Simulation summary

Crystal  Symmetry  System  Functional  Remark  Result  measured
Co8NbMo2Ti  No. 156  -  PBEsol  -  density 9.448 g/cm³; mean nearest-neighbour distance 2.434 Å; cell parameter a 4.646 Å; lattice parameter c 7.561 Å; average of the 16 shortest interatomic distances from the Mo site 2.750 Å  -
Ge3Si3N8  R-3m  -  PBEsol  -  harmonic mean of the directional hole effective masses 0.833 mₑ  -
Al3CuAg  No. 8  -  r2SCAN  -  cell parameter a 8.805 Å; cell length b 2.882 Å; lattice parameter c 6.910 Å; density 5.518 g/cm³; mean nearest-neighbour distance 2.642 Å; β (conventional cell) 120.0 °  -
Rb3As5O9  No. 157  -  r2SCAN  -  bulk elastic modulus 16 GPa  -
GaSbBr6  -  free-standing 2D crystal, ε_biax = +3% in plane  AM05  -  VBM depth below vacuum 6.6 eV  -
ordered W0.5Mo0.5PBr  No. 187  -  PBE+D3(BJ)  -  DOS within ~0.2 eV of E_F 0.915 states/eV per atom  -
WHfN2  No. 187  +1.5% biaxial strain parallel to (0001)  PBE  -  calculated band gap E_g 0.0 eV  -
wurtzite InAs  P63mc  -1% biaxial strain in the (11-20) plane  PET-OMat-S (machine-learned potential)  without LO-TO splitting  ω_max(Γ) 202 cm^-1  InAs (P63mc): highest zone-centre phonon = 217.2 cm⁻¹ (nanostructure, 78 K, Raman scattering)
AlRuLa2O6  No. 123  -  LDA  -  DOS within ~0.2 eV of E_F 0.275 states/eV per atom  -
Pt3Mn  No. 123  -  SCAN  not the ground state; doubtful: it includes the strain energy of another functional's geometry  heat of formation -0.6 eV per atom  -
Al5GaN3As3  No. 156  -  PET-OMat-S (machine-learned potential)  -  bulk elastic modulus 93 GPa  -
ordered Ta0.5Nb0.5N  No. 164  +2.4% biaxial strain parallel to (0001)  PBE  -  volume per atom 11 A^3/atom  -
Cu2GaAlO4  P-3m1  +1% uniaxial strain along [11-20], other dimensions held  PBEsol  -  electron effective mass 0.54 mₑ  -
CaGe2O5  No. 2  [010] axis strained uniaxially by +1.5%  PBE  -  cell parameter a 5.478 Å; cell length b 5.678 Å; lattice parameter c 6.971 Å; density 4.636 g/cm³; mean nearest-neighbour distance 1.863 Å; minimum distance from O to its nearest neighbors 1.775 Å  CaGe2O5 (P-1): c = 6.862 Å (powder X-ray diffraction, on the paper's own axes); unstrained CaGe2O5 (phase not stated): density = 4.86 g/cm³
Mg2PCl  No. 160  -  GW (G0W0 from PBE)  -  calculated band gap E_g 1.1 eV  -
AlW2Ti2C3  No. 156  (0001) plane strained biaxially by +1.5%, remaining dimensions unchanged  PET-OMat-S (machine-learned potential)  -  strain-induced change in total energy 8.408 meV atom⁻¹; direction-averaged in-plane stress σ_ip (positive for tension) 7.178 GPa  -
Li4CuF5  I4/mmm  -  optB88-vdW  -  calculated band gap E_g 0.0 eV  -
Cd4ZnTe5  Imm2  -4.5% biaxial strain in the (001) plane  CHGNet 0.3.0+D3(BJ) (machine-learned potential)  -  volume per atom 33 A^3/atom  -
K2Ca2AsBi  No. 99  -  LDA  -  calculated minimum vertical band gap 1.298 eV  -
Sn2CdMgPbS5  No. 107  -  PET-OMAD-S (machine-learned potential)  -  heat of formation -0.7 eV per atom  -
Hg2SSe  Cm  +2.4% biaxial strain in the (010) plane, other dimensions held  PET-OMAD-S (machine-learned potential)  -  strain-induced change in total energy 10.93 meV atom⁻¹; direction-averaged in-plane stress σ_ip (positive for tension) 2.553 GPa  -
NbLi2SbO6  No. 146  -  PBE0@PBE  -  calculated minimum vertical band gap 5.541 eV  -
HfS2  -  free-standing 2D crystal  MS2  -  lowest optical-branch frequency at the BZ center (negative for an imaginary mode) 143.9 cm^-1  -
Zr5C2N3  R-3m  -2.25% biaxial strain in the (0001) plane, other dimensions held  PBE  -  DOS within ~0.2 eV of E_F 0.251 states/eV per atom; strain-induced change in total energy 24.63 meV atom⁻¹; direction-averaged in-plane stress σ_ip (positive for tension) -14.40 GPa  -